* tetragonal Nb5Au2Si [I4/mcm]: DFT (PBE) cell volume per atom 17.4 A^3/atom
* orthorhombic thallium(I) fluoride (TlF) [Pbcm]: DFT (PBE) cell volume per atom 26.0 A^3/atom [observed: volume 21.68 Å³/atom (diffraction)]
* tetragonal RbNaO [P4/nmm]: DFT (r2SCAN) cell volume per atom 17.8 A^3/atom
* rhombohedral Mg3Fe9Cr4O24 [R3]: DFT (r2SCAN) cell volume per atom 9.8 A^3/atom
* orthorhombic ThIrAl [Pnma]: DFT (PBE) cell volume per atom 20.8 A^3/atom
* MoSiN2 [I-42d], no spin: r2SCANh cell volume per atom 10.6 A^3/atom
* tetragonal Na2Ga2SnS6 [I-42d]: r2SCAN+rVV10 cell volume per atom 24.1 A^3/atom
* monoclinic calcium selenogallate (CaGa2Se4) [Pc]: r2SCAN+D3 cell volume per atom 26.8 A^3/atom [observed: CaGa2Se4 (Fddd): volume 25.00 Å³/atom (diffraction)]